Crystal; Space group; System; observed; Theory; Remark; Result
HgZn7SeTe7; Pm; +2% uniaxial strain along [001]; -; DFT-PBEsol; -; computed band gap E_g 0.35 eV
In3AsSb2; I-4m2; +0.75% biaxial strain in the (100) plane; -; DFT-PBEsol; -; volume 32.8 Å³/atom
Cu3Ga2AlO6; C2/m; -; -; DFT-PBE; -; volume 11.0 Å³/atom
GaGe2SbTe5; P3m1; +0.75% biaxial strain in the (0001) plane; -; rVV10; doubtful; mean density of states in a window of roughly ±0.2 eV centred on E_F 0.307 states/eV per atom
2H-WSe2; P63/mmc; +0.5% biaxial strain in the (0001) plane; WSe2 (monolayer, P63/mmc): hole mass 0.45 m_e (monolayer, temperature dependence of Shubnikov-de Haas oscillation amplitude); PBE+D3(BJ); -; "harmonic average of the effective mass of holes over crystal directions 0.806 m₀; strain energy per atom 0.667 meV per atom; mean in-plane stress (negative in compression) 1.145 GPa"
rock-salt ZrN; -; +3% biaxial strain in the (001) plane; -; PET-OMAD-S (machine-learned potential); without LO-TO splitting; ω_max(Γ) 513 cm^-1
AuMnSb; P4/nmm; -; -; DFT-PBEsol; -; "ρ 11.05 g/cm3; mean distance to the closest neighbouring atom 2.763 Å; lattice constant a 3.839 Å; lattice parameter c 7.619 Å; average distance from the Mn site to its 9 nearest neighbors 2.807 Å"
TiMo2Al; Fm-3m; -; -; DFT-PBEsol; -; computed band gap E_g 0.00 eV
H4MnO2BrCl; Cm; +1.5% uniaxial strain along [010]; -; DFT-PBE; doubtful; harmonic average of the effective mass of holes over crystal directions 2.048 m₀
NiO; P42/mmc; +1% uniaxial strain along [100]; unstrained NiO (R-3m): highest zone-centre phonon 398.6 cm⁻¹ (295 K, infrared reflectivity); DFT (LDA); without LO-TO splitting; ω_max(Γ) 695 cm^-1
Ta2Mo4CN5; P3m1; -; -; DFT-r2SCAN; -; mean density of states in a window of roughly ±0.4 eV centred on E_F 0.377 states/eV per atom
ZnSnO2; P4/nmm; -; -; r2SCAN+D3(BJ); -; harmonic average of the effective mass of holes over crystal directions 0.604 m₀
HfTiB4; P6/mmm; +3.6% uniaxial strain along [0001]; -; DFT-r2SCAN; -; average lateral strain -0.541 %
Rh; -; -; bulk modulus 280 GPa (fcc, 298 K, annealed); PET-MAD-S 1.6 (machine-learned potential); -; bulk elastic modulus 238 GPa
MgCdZn4O6; P2/m; +1.6% biaxial strain in the (001) plane; -; DFT-PBEsol; -; "strain energy per atom 4.560 meV per atom; mean in-plane stress (negative in compression) 4.569 GPa"
Na2CO3; C2/m; +3% biaxial strain in the (010) plane; -; PBE+D3(BJ); -; electron band mass 0.62 m₀